Compound & Space group & Method & Volume [Å³/atom] & lab value \\
\hline
titanium dibromide & P3̄m1 & optB88-vdW & 25.0 & - \\
barium gadolinium indium selenide Ba₂GdInSe₅ & Cmc2₁ & revPBE & 32.2 & volume 29.57 Å³/atom (153 K, diffraction) \\
tetravanadium heptoxide & P1̄ & r2SCAN+rVV10 & 9.9 & volume 9.82 Å³/atom (diffraction) \\
La₃CuO₂S₃ & Pnma & GGA-PBE & 19.4 & volume 19.20 Å³/atom (diffraction) \\